DFT results

When Ti8CN3 (Cmmm) is calculated with DFT-PBEsol, the cell volume per atom is 12.2 Å³/atom.
We ran DFT-PBE on BrCu3I2 (Imm2) and found that its cell volume per atom is 26.5 Å³/atom.
We ran MACE-MPA-0 (machine-learned potential) on Ge2SeS3 (P1) (remark: doubtful: it relaxed to a cell whose proportions differ from the given one's by over 8%) and found that its cell volume per atom is 29.5 Å³/atom.
We ran SevenNet-l3i5 (machine-learned potential) on Ge2N4Si (P21/m) and found that its cell volume per atom is 12.0 Å³/atom.
We ran DFT-PBE on CrMoN2 (Pmm2) (remark: doubtful) and found that its cell volume per atom is 9.2 Å³/atom.
When lithium tellurate (Cmcm) is calculated with SevenNet-0 (machine-learned potential), the cell volume per atom is 12.3 Å³/atom. In the lab, Li2TeO4 (P4122) shows a volume of 10.82 Å³/atom (diffraction).
We ran DFT-PBEsol on CGeSi4 (Imm2) and found that its cell volume per atom is 16.7 Å³/atom.
When AlO3Sc (R32) is calculated with SevenNet-l3i5 (machine-learned potential), the cell volume per atom is 10.3 Å³/atom. Experimentally, AlO3Sc (Pnma) has a volume of 9.30 Å³/atom (293 K, diffraction).
We ran DFT (LDA) on Bi2Te3 (R-3m) and found that its cell volume per atom is 32.5 Å³/atom. Measurements on it find a volume of 33.95 Å³/atom (diffraction).
We ran DFT-PBEsol on C4Cd2GaInSc2 (I-42m) and found that its cell volume per atom is 15.9 Å³/atom.
When B2 thorium monophosphide is calculated with DFT (r2SCAN), the cell volume per atom is 22.5 Å³/atom. Experiment gives ThP (Fm-3m) a volume of 24.62 Å³/atom (diffraction).
When InSbSe3 (R3m) is calculated with vdW-DF-cx, the cell volume per atom is 25.8 Å³/atom.
When Na2S (Pnma) is calculated with PET-OMAD-S (machine-learned potential), the cell volume per atom is 21.1 Å³/atom. Measurements on Na2S (Fm-3m) find a volume of 23.39 Å³/atom (diffraction).
When cubic SrZrO3 (Pm-3m) is calculated with SevenNet-0+D3(BJ) (machine-learned potential), the cell volume per atom is 14.6 Å³/atom. Experiment gives SrZrO3 (Pnma) a volume of 13.79 Å³/atom (diffraction).
We ran DFT-PBEsol on AuPt3 (C2/c) and found that its cell volume per atom is 15.5 Å³/atom.
When AlGaIn6Se8 (P-42m) is calculated with PET-OMAD-S (machine-learned potential), the cell volume per atom is 25.5 Å³/atom.
When yttrium niobate (P2/c) is calculated with SevenNet-0 (machine-learned potential), the cell volume per atom is 12.7 Å³/atom. In experiments on YNbO4 (C2/c), the volume is 12.22 Å³/atom (diffraction).
We ran DFT-PBE on GeHf4Ni4Si3 (P-43m) and found that its cell volume per atom is 16.3 Å³/atom.
We ran DFT (r2SCAN) on face-centered cubic sodium and found that its cell volume per atom is 37.7 Å³/atom. In experiments on Na (Im-3m), the volume is 37.98 Å³/atom (78 K, diffraction).
We ran DFT-PBEsol on B4Fe2Mo (Immm) and found that its cell volume per atom is 8.1 Å³/atom. In the lab, it shows a volume of 8.47 Å³/atom (diffraction).
When GaBSb2 (P3m1) is calculated with DFT-PBEsol, the cell volume per atom is 22.8 Å³/atom.
We ran DFT-PBE on lacunar spinel GaS8V4 (F-43m) and found that its cell volume per atom is 17.8 Å³/atom. When it is measured, the volume is 17.34 Å³/atom (diffraction).
When AlB3Ga2P6 (Cm) is calculated with PET-MAD-S 1.6+D3(BJ) (machine-learned potential), the cell volume per atom is 15.6 Å³/atom.
We ran r2SCAN+rVV10 on Bi2GeTe4 (R3m) and found that its cell volume per atom is 32.6 Å³/atom. Experiment gives Bi2GeTe4 (R-3m) a volume of 29.61 Å³/atom (diffraction).